[SevenNet-0 (machine-learned potential)] Ti2CrN3 (space group P-3m1), +4.5% uniaxial strain along [0001]: volume per atom = 9.7 Å³ per atom
[PBEsol] WTiGe (space group #189): volume per atom = 15.4 Å³ per atom
[rigid-ion Morse (force field)] BaSrTi2O6 (space group Cm) (remark: doubtful): volume per atom = 12.4 Å³ per atom
[PET-MAD-S 1.6 (machine-learned potential)] AlIn5N6 (space group #156), -1.5% equibiaxial strain in (0001): volume per atom = 14.4 Å³ per atom
[PET-OMat-S (machine-learned potential)] GeInSbTe4 (space group #119): volume per atom = 32.2 Å³ per atom
[PET-OMAD-S (machine-learned potential)] Al2Ga2InAs5 (space group #8): volume per atom = 23.8 Å³ per atom
[SevenNet-l3i5 (machine-learned potential)] Cu3P (space group #164): volume per atom = 12.7 Å³ per atom [measured: volume = 13.03 Å³/atom (diffraction)]
[SCAN] Ge2Si (space group #12), +1% equibiaxial strain in (001): volume per atom = 22.1 Å³ per atom
[r²SCAN] ordered AlSb0.5As0.5 (space group #31): volume per atom = 26.0 Å³ per atom
[PBE] GaNi2Ge4 (space group #127): volume per atom = 15.8 Å³ per atom
[PBE] TiZnO3 (space group #221), pressure: 8 GPa: volume per atom = 10.9 Å³ per atom
[LDA] MoRe2O9 (space group #139), 67% unlike-species pairs, I4/mmm ordering: volume per atom = 13.1 Å³ per atom
[PBE] NiCoFe (space group #107): volume per atom = 11.2 Å³ per atom
[PBEsol] ordered Hf0.5Ti0.5Si (space group #26), uniaxial strain ε = -1.2% along [100]: volume per atom = 15.7 Å³ per atom
[PBE] MoTiN2O2 (space group #12): volume per atom = 12.9 Å³ per atom
[r²SCAN] In4PN3 (space group #215): volume per atom = 17.8 Å³ per atom
[PBEsol] hexacelsian (Al2BaSi2O8) (space group #147): volume per atom = 14.6 Å³ per atom [measured: Al2BaSi2O8 (P21/c): volume = 14.35 Å³/atom (diffraction)]
[PBE] Sr2TiPbO6 (space group P4/mmm): volume per atom = 14.2 Å³ per atom
[LDA] CdZn3S3Se (space group #38): volume per atom = 20.8 Å³ per atom
[PBE] TlIn (space group Fd-3m): volume per atom = 28.9 Å³ per atom
[PBEsol] Ti2LaNaO6 (space group #121), +2.4% equibiaxial strain in (100): volume per atom = 11.8 Å³ per atom
[PET-MAD-S 1.6 (machine-learned potential)] Li3Au (space group Fm-3m): volume per atom = 15.3 Å³ per atom [measured: volume = 15.64 Å³/atom (diffraction)]
[r²SCAN] HfOS (space group P213): volume per atom = 15.1 Å³ per atom
[PET-MAD-S 1.6 (machine-learned potential)] GaV2O4 (space group #227): volume per atom = 10.0 Å³ per atom